Ni-Ga-Al compound NiGaAl<sub>2</sub> in Pnma
functional: r2SCAN, quasi-harmonic to first order
mean linear thermal expansion at 300 K by r2SCAN: 12.4 10⁻⁶/K
mean linear thermal expansion from 300 to 1000 K by r2SCAN: 13.4 10⁻⁶/K
mean Grüneisen parameter at 300 K by r2SCAN: 1.67
thermal pressure coefficient at 300 K by r2SCAN: 4.35 MPa/K

Zr<sub>3</sub>HfMgY<sub>2</sub>Li<sub>2</sub>N<sub>8</sub> in P3m1
functional: DFT-r2SCAN
theoretical band gap: 0.00 eV

TiNi<sub>7</sub>CuLi<sub>2</sub>O<sub>11</sub> in P1
functional: DFT-r2SCAN
largest atomic moment: 1.58 μB
magnetisation: 0.00 T

copper tantalum telluride (Cu<sub>3</sub>TaTe<sub>4</sub>) in I-4c2
functional: DFT-r2SCAN
density: 6.73 g/cm³
energy above competing phases: 75 meV/atom
cohesive energy: 3.83 eV/atom

Hf-Zr-Cu compound HfZrCu in I4mm, (102) face
functional: DFT-r2SCAN
surface energy: 2.01 J/m²

cesium thulium cobalt sulfide (CsTmCoS<sub>3</sub>) in Cmcm
functional: r2SCAN+rVV10
volume: 25.7 Å³ per atom

1T-ZrS<sub>2</sub> in P-3m1
functional: HSE06, on the structure from r2SCAN+rVV10, of the electrons alone, at long wavelengths
birefringence in HSE06: 0.752
refractive index in HSE06: 2.710
measured: refractive index 1.74 (at 589 nm, least principal value)

NaGdTi2O6 in Cmcm
functional: DFT-r2SCAN
magnetic moment: 0.00 μB per atom

lanthanum aluminum chromium sulfide (La<sub>3</sub>AlCrS<sub>7</sub>) in P6<sub>3</sub>
functional: r2SCAN with independent particles and HSE06's gap, at long wavelengths
long-wave birefringence by independent particles: 0.357
long-wave refractive index by independent particles: 2.59

nickel hafnium selenide (NiHf<sub>3</sub>Se<sub>6</sub>) in P6<sub>3</sub>cm
functional: r2SCAN+rVV10
shear modulus: 36 GPa
Young's modulus: 90 GPa

mercury zinc telluride (HgZnTe<sub>2</sub>) in I-42d
functional: HSE06+D3
volume: 30.3 Å³ per atom

Ca<sub>3</sub>SrSb<sub>4</sub>S<sub>8</sub>F<sub>4</sub> in P1
functional: r2SCAN+rVV10
formation energy: -1.96 eV per atom

Cs<sub>4</sub>Te<sub>2</sub>Se<sub>3</sub>S in Pm
functional: r2SCAN+rVV10
density: 4.79 g/cm³
energy above competing phases: 24 meV/atom
cohesive energy: 2.95 eV/atom

lithium zirconium selenide (LiZrSe<sub>2</sub>) in I4<sub>1</sub>/amd, wavelength: 555, thickness: 200
functional: DFT-PBEsol
least plasma energy over polarisations: 1.96 eV
ratio of the second-greatest to the greatest of the three principal plasma energies: 1
width of the clear window above the lowest plasmon: 0.00 eV
reflectance at 555 nm: 26 %
plasmonic quality −ε1/ε2 at 555 nm: 0.00
lightness L*: 59

cadmium zinc oxide (Cd<sub>3</sub>Zn<sub>17</sub>O<sub>20</sub>) in P-4
functional: DFT-r2SCAN
lattice thermal conductivity along a at 300 K by the Boltzmann equation in r2SCAN: 12.80 W/(m K)
lattice thermal conductivity along b at 300 K by the Boltzmann equation in r2SCAN: 12.80 W/(m K)
lattice thermal conductivity along c at 300 K by the Boltzmann equation in r2SCAN: 12.58 W/(m K)
free path beyond which half of the heat is carried at 300 K by the Boltzmann equation in r2SCAN: 105.2 nm
mean lattice thermal conductivity with one isotope of each element at 300 K by the Boltzmann equation in r2SCAN: 13.38 W/(m K)
share of the heat-carrying phonons' scattering that is by four-phonon collisions at 300 K by the Boltzmann equation in r2SCAN: 10.3 %

Ba-Pd compound Ba<sub>2</sub>Pd in I4<sub>1</sub>/amd, (001) face
functional: DFT-r2SCAN
work function: 2.47 eV

YGeSi in Cmcm
functional: DFT-r2SCAN
shear modulus: 54 GPa
Young's modulus: 132 GPa

cubic Sn<sub>2</sub>Bi<sub>2</sub>O<sub>7</sub> (110) surface
functional: DFT-r2SCAN
remark: may be polar
surface energy: 1.19 J/m²

SnFeCuLiS<sub>4</sub> (112) surface in I-4
functional: DFT-r2SCAN
remark: may be polar
surface energy: 0.52 J/m²

Pd<sub>2</sub>Rb<sub>4</sub>PoSe<sub>2</sub>S (010) surface in Pmm2
functional: r2SCAN+rVV10
surface energy: 0.71 J/m²

LiGaAs in P-3m1
functional: DFT-r2SCAN
theoretical band gap: 0.28 eV

cesium potassium mercury germanide (CsKHgGe) in Ama2
functional: r2SCAN+rVV10
formation energy: -0.25 eV per atom

Cu8Al2Si in C2/m
functional: DFT-r2SCAN
theoretical band gap: 0.00 eV

ScZr2 in Immm
functional: DFT-r2SCAN
density: 5.33 g/cm³
energy above competing phases: 72 meV/atom
cohesive energy: 5.08 eV/atom
states at Fermi level: 1.32 per eV per atom

cubic Y2O3 in Ia-3, (111) surface
functional: DFT-r2SCAN
ionization energy: 5.65 eV

LiNbB4 in P6/mmm, spin-orbit: if heavy
functional: isotropic Eliashberg theory in r2SCAN
superconducting temperature by isotropic Eliashberg theory: 0.0 K

Ti<sub>5</sub>PS<sub>4</sub> in P-6m2, spin-orbit: if heavy
functional: DFT-r2SCAN
resistivity at 300 K of a square wire 8 nm wide in r2SCAN, with any correction for spin-orbit coupling: 58.9 μΩ cm

K-Au-In compound KAu<sub>2</sub>In<sub>3</sub> in P6/mmm
functional: DFT-PBEsol
shear modulus: 17 GPa
Young's modulus: 46 GPa

aeschynite-type Ta<sub>2</sub>CaO<sub>6</sub>
functional: DFT-r2SCAN
volume: 12.4 Å³ per atom
measured: volume 12.41 Å³/atom (diffraction)

Ti-Nb-V-Mo compound TiNb<sub>3</sub>V<sub>7</sub>Mo in R3m
functional: DFT-r2SCAN
density: 7.08 g/cm³
energy above competing phases: 20 meV/atom
cohesive energy: 5.22 eV/atom
states at Fermi level: 1.54 per eV per atom

Zn<sub>2</sub>PI in Pna2<sub>1</sub>, temperature: 300
functional: DFT-HSE06
lattice thermal conductivity in its best direction at 300 K by the Boltzmann equation in HSE06: 0.69 W/(m K)
mean lattice thermal conductivity with one isotope of each element at 300 K by the Boltzmann equation in HSE06: 0.64 W/(m K)
share of the heat-carrying phonons' scattering that is by four-phonon collisions at 300 K by the Boltzmann equation in HSE06: 27.4 %
free path beyond which half of the heat is carried at 300 K by the Boltzmann equation in HSE06: 3.1 nm
lattice thermal conductivity along a at 300 K by the Boltzmann equation in HSE06: 0.64 W/(m K)
lattice thermal conductivity along b at 300 K by the Boltzmann equation in HSE06: 0.58 W/(m K)

Sr2AlSbO6 in Fm-3m
functional: DFT-HSE06
theoretical least direct gap: 4.24 eV
density: 5.97 g/cm³
energy above competing phases: -3 meV/atom